First-principles data

Within HISS, CsK2TlCl4 (P2/m) is found to have a computed lowest direct bandgap of 5.556 eV, a GH of 8.39 GPa, a Young's modulus E in the Hill approximation of 21.63 GPa, a Hill-averaged Poisson ratio of 0.290, a longitudinal sound velocity vl (polycrystalline) of 2.914 km/s and a vt (polycrystal) of 1.585 km/s.
Within WC, ZrTe (zirconium monotelluride) (P-6m2) (uniaxial strain ∥ [11-20]: -0.75%) (remark: without LO-TO splitting) is found to have an ω_max(Γ) of 203 cm^-1.
Within MS-PBEl, In4N3Sb (Pmm2) is found to have a volume per atom of 19.4 Å3/atom.
Measurements on Bi (phase not stated) find a band gap of 0.8 eV (monolayer, planar honeycomb bonded to SiC(0001), topologically nontrivial gap). Bi (I4/mmm) was studied in GGA-PBEsol, where its computed band-gap energy equals 0.00 eV.
Within HSE, K2MgSnTe4 (I-42m) is found to have a volume per atom of 35.0 Å3/atom.
Within GGA-PBEsol, TeSeO6 (R-3) (uniaxial strain ∥ [0001]: +2.4%) is found to have a lowest optical-branch frequency at the BZ center (negative for an imaginary mode) of 200.9 cm^-1.
Zr2NbC3 (I4/mmm) was studied in GGA-PBEsol, where its DOS near EF (about ±0.2 eV) equals 0.266 states/eV per atom, its direction-averaged ωp equals 5.115 eV, its in-plane Drude plasma frequency equals 5.013 eV, its Drude ħω_p (c-axis component) equals 5.313 eV, its orientation-averaged ρλ product equals 12.92 10⁻¹⁶ Ω m² and its (ρλ)_ab equals 13.38 10⁻¹⁶ Ω m².
In3Ga2Al2As7 (I-4m2) was studied in LDA, where its volume per atom equals 24.5 Å3/atom.
Within GGA-PBEsol, Ba2Fe2Rh2SbAs3 (C2) is found to have a volume per atom of 20.8 Å3/atom.
CsNa2BiBr6 (R3) (+2.4% biaxial strain in the (0001) plane) was studied in r2SCAN+D4 (remark: without LO-TO splitting), where its ω_max(Γ) equals 166 cm^-1.
Within LAK, AgCuZnTiSe4 (I-4) (remark: doubtful: it includes the strain energy of another functional's geometry) is found to have a formation energy per atom of -0.72 eV per atom.
Hg2SeTe (R3m) was studied in HISS, where its computed band-gap energy equals 0.00 eV.
AuZnGaSe3 (Cm) was studied in r²SCAN, where its volume per atom equals 23.9 Å3/atom.
TaZrC2 (R3m) (using the TaNbC2 cell parameters) was studied in GGA-PBEsol, where its phonon contribution to the basal-plane electrical resistivity at 300 K equals 33.80 micro-ohm cm, its c-axis resistivity due to electron-phonon scattering at 300 K equals 61.84 micro-ohm cm, its EPC constant λ equals 0.705 and its electron mean free path at 300 K equals 3.326 nm.
Within GGA-PBEsol, ordered HgS0.8Te0.2 (I-4) is found to have a GH of 15.04 GPa, a Young's modulus E in the Hill approximation of 41.35 GPa, a C11 of 71.10 GPa, a C12 of 43.87 GPa, a C13 of 49.69 GPa and a C33 of 66.87 GPa.
Within GGA-PBEsol, ordered AlP0.25As0.5Sb0.25 (P-4m2) (remark: without LO-TO splitting) is found to have an ω_max(Γ) of 407 cm^-1.
4H-germanium (P63/mmc) (+3.6% biaxial strain parallel to (11-20)) was studied in LDA, where its E(ε) − E(0) equals 26.87 meV/atom and its direction-averaged in-plane stress σip (positive for tension) equals 4.817 GPa.
In experiments on TiGe2 (Fddd), the volume is 15.97 Å³/atom (diffraction). Within r²SCAN, TiGe2 (P6222) is found to have a volume per atom of 15.8 Å3/atom.
YMn2Ga2C (P4/mmm) was studied in HISS, where its volume per atom equals 15.6 Å3/atom.
Within r2SCAN-L, ZrCuAl5 (P4/mmm) is found to have a DOS near EF (about ±0.2 eV) of 0.534 states/eV per atom.
BaPtZn2Ga (I4mm) was studied in r²SCAN, where its DOS near EF (about ±0.2 eV) equals 0.454 states/eV per atom, its direction-averaged ωp equals 4.137 eV, its in-plane Drude plasma frequency equals 4.184 eV, its Drude ħω_p (c-axis component) equals 4.040 eV, its orientation-averaged ρλ product equals 19.15 10⁻¹⁶ Ω m² and its (ρλ)_ab equals 18.43 10⁻¹⁶ Ω m².
Within GGA-PBEsol, Mg2Y3Sn (P-3m1) is found to have a DOS near EF (about ±0.2 eV) of 0.741 states/eV per atom, a GH of 28.36 GPa, a Young's modulus E in the Hill approximation of 72.36 GPa, a C11 of 110.7 GPa, a C12 of 33.97 GPa and a C13 of 18.32 GPa.
CaO2 (calcium dioxide) (Cmcm) (-1.5% biaxial strain parallel to (001)) was studied in PET-OMat-S (machine-learned potential), where its E(ε) − E(0) equals 2.934 meV/atom and its direction-averaged in-plane stress σip (positive for tension) equals -2.258 GPa.
Within HSE06+BSE, LuOBr (P4/nmm) is found to have a refractive index n at 589 nm with electron-hole interaction of 2.124.
Within GGA-PBEsol, NbTi2C2N (Amm2) (remark: without LO-TO splitting) is found to have an ω_max(Γ) of 612 cm^-1.
ordered In0.2Ga0.8As (R3m) was studied in GFN1-xTB (tight binding), where its volume per atom equals 24.2 Å3/atom.
Within GGA-PBEsol, K2TiRuO6 (Amm2) is found to have a formation energy per atom of -1.84 eV per atom.
Zn6S2TeSe3 (P1) (uniaxial strain ∥ [001]: -0.75%) was studied in r²SCAN, where its distance from tellurium to the furthest atom in its first coordination sphere equals 2.598 Å and its average transverse strain equals 0.219 %.
Within PET-OMat-S (machine-learned potential), In4BP4Bi (Imm2) (remark: without LO-TO splitting) is found to have an ω_max(Γ) of 491 cm^-1.
HfAlSe (P4/nmm) was studied in r²SCAN, where its volume per atom equals 19.3 Å3/atom.
Within HSE, PbHg2MgTe4 (I-4) (using the CdHg2MgTe4 cell parameters) is found to have a mean nearest-neighbour distance of 2.784 Å and a mean Pb-site bond distance (CN = 4) of 3.051 Å.
Within HSE, HfTiIn (P4/nmm) is found to have a lowest optical-branch frequency at the BZ center (negative for an imaginary mode) of -33.31 cm^-1.